DFT results

Formula	Space group	System	Theory	Remark	Computed smallest valence-to-conduction band gap at the same k-point [eV]	experiment
AgBSe2(110)	I-42d	10.0-Å-thick slab	HSE06	-	2.562	-
Hg2MgTe3(100)	Cmc2_1	13.7-Å-thick slab	HISS	-	2.089	-
ordered Hf0.5Zr0.5SeTe	Pm	sheet, N = 4 layers	HSE06+D3(BJ)	-	0.341	-
S6Sn5(010)	C2/m	11.2-Å-thick slab	HISS	-	1.334	-
AlIn3N3P	Cm	-	HSEsol	-	1.005	-
AuBa2BrO2(11-20)	R-3m	8.6-Å-thick slab	HSE06	-	3.264	-
ZnSnPSb	Cc	(010) surface, 4.2 Å film	HISS	-	1.673	-
InNOZn(010)	Pmc2_1	17.4-Å-thick slab	optB88-vdW	doubtful: the gap is so narrow that the bands may be crossed or inverted	0.252	-
O4SrW(110)	Cmc2_1	11.2-Å-thick slab	HSE06	-	4.759	-
CsO3V(010)	Pbcm	12.1-Å-thick slab	HSEsol	-	4.543	-
CaHe2ZrF6	Fm-3m	(110) surface, 12.1 Å film	HSE12	-	8.635	-
KNa2Sb	Fm-3m	(110) surface, 8.2 Å film	vdW-DF-cx	-	0.318	KNa2Sb (cubic, AlCu2Mn type, Fm-3m): band gap 1.0 eV (p-type)
CaLaAsSe	R3m	(11-20) surface, 12.8 Å film	HISS	-	1.629	-
MgScGa	F-43m	(110) surface, 9.0 Å film	HSE06	-	0.467	-
BiLa3NP(110)	P2_1/m	7.7-Å-thick slab	PBEsol	-	0.592	-
KN2Ta	I-42d	-	SCAN+rVV10	-	3.000	KN2Ta (Pbca): band gap 2.5 eV (powder, diffuse reflectance)
Au2BrI	P42cm	sheet, 4 layers	HSE06+D3(BJ)	-	1.350	-
Br2PtSe2	C2/m	-	HSE06+D3	-	1.528	-
BaNb2O6(100)	Pbam	6.1-Å-thick slab	HSEsol	-	4.521	bulk BaNb2O6 (C2221): band gap 3.77 eV (powder, diffuse reflectance)
AlBiO4(100)	Cmmm	6.5-Å-thick slab	HSE06	-	0.858	-
H4K2Mg(001)	I4/mmm	6.7-Å-thick slab	HSE06	-	3.602	-
PS3Tl(110)	Immm	10.2-Å-thick slab	HSE06	-	2.986	-
ordered MgPbSe1.5Te0.5(010)	P1	4.2-Å-thick slab	HSE06	-	2.856	-
F2O6P2Ti	P-3	sheet, layer number N = 1	r2SCAN+D3(BJ)	-	3.743	-
LaO3Y(10-11)	P6/mmm	8.1-Å-thick slab	HSE12	-	4.117	-
BeSSe2Zn2	Imm2	-	HSE06	-	3.130	-
ordered GeS0.4Se0.4Te0.2	Cm	-	HSE06	-	0.384	-
KAuCdS2	P2/c	-	r2SCAN+rVV10	-	2.773	-
NaP	-	(001) film, ca. 10 Å thick, outermost sodium exchanged for potassium	HSEsol	-	1.168	-
Hf2PtSe10Sn2	Cm	sheet, N = 2 layers	HISS+SOC	-	1.823	-
PbSbO2I	Cmcm	(100) surface, 5.7 Å film	HISS	-	2.699	bulk PbSbO2I (alloy, I4/mmm): band gap 2.48 eV (UV/Vis diffuse reflectance)
Cl4HNa5(11-20)	R-3m	3.9-Å-thick slab	HSE06	-	4.332	-